Computed values

PET-OMat-S (machine-learned potential) gives ordered Nb0.5Ta0.5Mo2 (Cmmm, no. 65) (+1.5% [100]/[001] shear strain) (remark: without LO-TO splitting) a highest-frequency Γ mode without LO–TO splitting of 258 1/cm.
BEEF-vdW predicts that NiAs-type CrSe (remark: not the ground state; without LO-TO splitting) has a highest-frequency Γ mode without LO–TO splitting of 236 1/cm.
HSE06 predicts that Sr2ScRuO6 (Fm-3m, no. 225) (constrained to the Ba2ScRuO6 lattice) (remark: without LO-TO splitting) has a highest-frequency Γ mode without LO–TO splitting of 785 1/cm.
LDA gives MnFe2Al (Fm-3m, no. 225) (remark: not the ground state; without LO-TO splitting) a highest-frequency Γ mode without LO–TO splitting of 393 1/cm.
HSE06 gives Ti3Ni (P4/mmm, no. 123) (remark: without LO-TO splitting) a highest-frequency Γ mode without LO–TO splitting of 276 1/cm.
PBEsol gives ordered Mg0.25Zn0.75S0.75Se0.25 (Amm2, no. 38) (-3% (001) biaxial strain) (remark: without LO-TO splitting) a highest-frequency Γ mode without LO–TO splitting of 369 1/cm.
PBEsol predicts that LaZnPO (R-3m, no. 166) (-3% [11-20] uniaxial strain) (remark: without LO-TO splitting) has a highest-frequency Γ mode without LO–TO splitting of 407 1/cm.
HSE06 predicts that VNi2Si2 (I4/mmm, no. 139) (constrained to the TaNi2Si2 lattice) (remark: without LO-TO splitting) has a highest-frequency Γ mode without LO–TO splitting of 565 1/cm.
HISS gives TaZnAl2 (I-4m2, no. 119) (remark: without LO-TO splitting) a highest-frequency Γ mode without LO–TO splitting of 381 1/cm.
MACE-MPA-0 (machine-learned potential) predicts that ordered GaAs0.25Sb0.75 (R3m, no. 160) (remark: without LO-TO splitting) has a highest-frequency Γ mode without LO–TO splitting of 227 1/cm.
r²SCAN gives CuAlS2 (P-4m2, no. 115) (remark: without LO-TO splitting) a highest-frequency Γ mode without LO–TO splitting of 458 1/cm. As measured, CuAlS2 (I-42d) has a highest zone-centre phonon of 446 cm⁻¹ (single crystal, 300 K, Raman scattering).
LDA gives BClBrI (P21/m) (at 3 GPa) (remark: without LO-TO splitting) a highest-frequency Γ mode without LO–TO splitting of 890 1/cm.
HISS predicts that Cu3Au-type Ni3In (remark: without LO-TO splitting) has a highest-frequency Γ mode without LO–TO splitting of 257 1/cm.
HISS gives hexagonal Mn3Ge (P63/mmc) (-2.25% uniaxial strain along [0001]) (remark: doubtful; without LO-TO splitting) a highest-frequency Γ mode without LO–TO splitting of 240 1/cm.
LDA predicts that cubic perovskite SrSiO3 (remark: without LO-TO splitting) has a highest-frequency Γ mode without LO–TO splitting of 650 1/cm.
rVV10 predicts that Ti3S2Se4 (P3m1, no. 156) (+0.5% (0001) biaxial strain) (remark: without LO-TO splitting) has a highest-frequency Γ mode without LO–TO splitting of 334 1/cm.